DFT (PBE) run on NbLuO4 (space group #115), at 7.5 GPa finished: theoretical band gap = 1.40 eV
HSE06@PBE run on Zn3CdS4 (space group #156) finished: theoretical band gap = 2.52 eV; vs measured: Cd0.25Zn0.75S (alloy, P63mc): band gap = 3.2 eV (film, optical absorption)
PBE+D3(BJ) run on HfSnS2Se2 (space group #164) (remark: doubtful: the gap is so narrow that the bands may be crossed or inverted) finished: theoretical band gap = 0.11 eV
PBEsol+D3(BJ) run on cubic diamond (C), +3% biaxial strain in the (110) plane, other dimensions held finished: theoretical band gap = 3.70 eV; vs measured: unstrained C (diamond, Fd-3m): band gap = 5.4 eV (0 K)
PBEsol+D3(BJ) run on Na3LiS4 (space group P3m1), +2% biaxial strain in the (0001) plane finished: theoretical band gap = 1.23 eV
r2SCAN+rVV10 run on rutile-type ZrO2 (space group #136) finished: theoretical band gap = 4.07 eV; vs measured: ZrO2 (phase not stated): band gap = 5.8 eV
PBE0 run on CuAgCl2 (space group #156) finished: theoretical band gap = 2.75 eV
DFT (LDA) run on tetradymite-type Sb2SeTe2, +2.4% uniaxial strain along [0001] finished: theoretical band gap = 0.00 eV; vs measured: unstrained Sb2SeTe2 (R-3m): band gap = 0.34 eV (296 K, optical transmission)
DFT (PBE) run on NiPdCoRu (space group #47), +3% biaxial strain in the (001) plane finished: theoretical band gap = 0.00 eV
RPBE run on NbTaLiNaO6 (space group #146), +1% uniaxial strain along [1-100] finished: theoretical band gap = 3.09 eV
HSE06@PBE run on Sb2Se2Te (space group #166) finished: theoretical band gap = 0.44 eV
DFT (r2SCAN) run on Cd4S2SeTe (space group I-4m2) finished: theoretical band gap = 0.00 eV
hybrid DFT (HSE06) run on NbHfBaKO6 (space group #216) finished: theoretical band gap = 3.80 eV
HSEsol run on ZnSn2MgO4 (space group #129), at 3 GPa finished: theoretical band gap = 1.71 eV
HSE06@PBE run on MoW2O9 (space group #65), -3% biaxial strain in the (010) plane finished: theoretical band gap = 1.90 eV
DFT (PBE) run on Al3ScB2N6 (space group #156), at 4 GPa finished: theoretical band gap = 2.46 eV
rSCAN run on Ag4OS (space group #215) finished: theoretical band gap = 1.14 eV
B3LYP run on PtKCsF6 (space group #216), +1% uniaxial strain along [111] finished: theoretical band gap = 5.11 eV
PW91 run on cubic perovskite HfPbO3 finished: theoretical band gap = 2.38 eV; vs measured: HfPbO3 (perovskite, Pbam): band gap = 3.4 eV (optical measurement)
DFT (PBE) run on AgBiGe2P4 (space group I-4), -1% biaxial strain in the (001) plane finished: theoretical band gap = 0.00 eV
DFT (PBEsol) run on Co2Pt5NiSi8 (space group Cm) finished: theoretical band gap = 0.00 eV
WC run on Al2PSb (space group P3m1), on the lattice of Ga2PSb finished: theoretical band gap = 0.28 eV
LAK run on TaScSr2O6 (space group #123), on the lattice of Sr2FeTaO6 finished: theoretical band gap = 1.90 eV
DFT (PBE) run on CsCl-type GaIr (space group #221), on the lattice of IrAl finished: theoretical band gap = 0.00 eV